DFT results

KNa2LaI6 (R3, rhombohedral) (+1.5% (0001) biaxial strain) was studied in r²SCAN, where its lattice constant a equals 8.320 Å, its lattice constant c equals 22.14 Å, its density equals 3.699 g/cm³, its mean distance to the nearest neighbour equals 3.229 Å, its shortest distance from Na to its first shell of neighbours equals 3.200 Å and its longest distance from Na to its first shell of neighbours equals 3.322 Å.
Within r²SCAN, Cs3KAu2AsP (Pm) (-1% biaxial strain in the (001) plane) is found to have a longest distance from Au to its first shell of neighbours of 2.510 Å and a strain normal to the (001) plane of 1.323 %.
ScInN2 (Pmn21, orthorhombic) was studied in PET-OMAD-S (machine-learned potential), where its formation energy equals -0.87 eV per atom.
Within r²SCAN, magnesium metasilicate (MgSiO3) (R32, rhombohedral) (at 4 GPa) is found to have a change in volume of -1.675 %.
Within MS-B86bl, BaSrMg4In2Ga2 (Amm2, orthorhombic) is found to have a density of states within about 0.2 eV of the Fermi level of 0.513 states/eV per atom.
titanium monofluoride (TiF) (R-3m, rhombohedral) (at 1.5 GPa) was studied in DFT-LDA, where its density of states within about 0.2 eV of the Fermi level equals 0.333 states/eV per atom and its mean Fermi velocity equals 1.671 10⁵ m/s.
Within HSE, Sc2TiInO (P4/mmm) is found to have a volume of 16.8 Å³ per atom.
MgCdTe2 (P-4m2, tetragonal) (at 0.5 GPa) was studied in GGA-PBEsol, where its lowest optical phonon at the zone centre (negative if imaginary) equals 40.94 cm⁻¹, its mean lattice thermal conductivity at 300 K equals 4.475 W/(m K), its lattice thermal conductivity across the c axis at 300 K equals 4.572 W/(m K), its lattice thermal conductivity along the c axis at 300 K equals 4.280 W/(m K) and its mean lattice thermal conductivity at 300 K with a single isotope of each element equals 4.553 W/(m K).
NbW (Cmmm, orthorhombic) was studied in r²SCAN, where its density equals 13.72 g/cm³, its mean distance to the nearest neighbour equals 2.790 Å, its lattice constant a equals 3.217 Å, its lattice constant b equals 4.559 Å, its lattice constant c equals 4.568 Å and its mean distance from the W site to its 8 nearest neighbours equals 2.792 Å.
Within GAM, Ag4TiTe4 (I-42m) is found to have an elastic Debye temperature of 137.0 K.
Rb2PdF2Br2 (Pmm2, orthorhombic) was studied in RS-DDH, where its calculated band gap equals 4.40 eV.
Within GGA-PBEsol, Ag2BiAsO6 (C2, monoclinic) (uniaxial strain ε = -1.2% along [100]) is found to have a lowest optical phonon at the zone centre (negative if imaginary) of 67.55 cm⁻¹.
CdZnTe2 (Pmm2, orthorhombic) (-1% (001) biaxial strain) was studied in bond-order (force field) (remark: without LO-TO splitting), where its highest zone-center phonon frequency equals 238 cm⁻¹.
CSn3 (P3m1, trigonal) was studied in PET-MAD-S 1.6 (machine-learned potential), where its formation energy equals 0.56 eV per atom.
Within Stillinger-Weber (force field), CdZn3Se4 (R3m) (+1.2% biaxial strain in the (11-20) plane) (remark: without LO-TO splitting) is found to have a highest zone-center phonon frequency of 325 cm⁻¹.
Within DFT-LDA, Li4CaN2 (I41/amd) (on the lattice of Li4SrN2) is found to have a calculated band gap of 1.16 eV.
Within PET-OMat-S (machine-learned potential), Y4AlGaN6 (C2/m) is found to have an elastic Debye temperature of 449.2 K.
Within GGA-PBEsol, LaLuNb2O8 (I-4, tetragonal) is found to have a lowest optical phonon at the zone centre (negative if imaginary) of 89.52 cm⁻¹, a mean electronic relative permittivity of 4.912, a long-wavelength refractive index (mean over directions) of 2.216 and a birefringence (extraordinary less ordinary index) of -0.065.
BeZnS2 (R3m, rhombohedral) (-0.8% (0001) biaxial strain) was studied in PBEsol+D3, where its calculated band gap equals 2.65 eV.
Within GGA-PBEsol, LiAgSe (Cmme, orthorhombic) is found to have a static dielectric constant of 9.0.
Within WC, Ca3PBr3 (Pm-3m, cubic) (uniaxial strain ε = -1.5% along [001]) is found to have an energy relative to the unstrained cell of 1.925 meV/atom and a uniaxial stress, positive in tension of -1.524 GPa.
NiCu2Zn (P4/mmm, tetragonal) was studied in optB86b-vdW, where its volume equals 11.7 Å³ per atom. Experiment gives it a volume of 12.01 Å³/atom (diffraction).
TaVPd2 (P4mm, tetragonal) was studied in HSE, where its calculated band gap equals 0.00 eV.
Within PET-OMat-S (machine-learned potential), Zr4GeSn3 (P-43m, cubic) (remark: without LO-TO splitting) is found to have a highest zone-center phonon frequency of 218 cm⁻¹.
Within HSE12s, sodium nickel oxide (NaNiO2) (P21/c, monoclinic) (sheared by +3% between the [100] and [010] axes) is found to have a calculated band gap of 2.48 eV.
CaCuAl (P-6m2, hexagonal) was studied in GGA-PBEsol, where its formation energy equals -0.17 eV per atom.
Within PET-OMat-S (machine-learned potential), Li9NSe3 (Pm-3m, cubic) is found to have a formation energy of -1.01 eV per atom.
CsKSe (P42/mmc, tetragonal) was studied in mBEEF, where its calculated band gap equals 2.14 eV.
Within DFT-LDA, YNaS2 (P2/m, monoclinic) is found to have a volume of 22.3 Å³ per atom. In the lab, YNaS2 (R-3m) shows a volume of 22.49 Å³/atom (302 K, diffraction).
AuAgCu (I4mm, tetragonal) was studied in SOGGA11, where its formation energy equals -0.02 eV per atom.
Sb4Se4TeS (P2/m) (-1% biaxial strain in the (001) plane) was studied in HSE06+D3(BJ), where its calculated smallest direct gap equals 0.157 eV, its energy relative to the unstrained cell equals 1.626 meV/atom and its mean in-plane stress, positive in tension equals -1.022 GPa.
Within r²SCAN+rVV10, Au2CdGeSe2Te2 (Fmm2, orthorhombic) (remark: doubtful: it includes the strain energy of another functional's geometry) is found to have a formation energy of -0.14 eV per atom.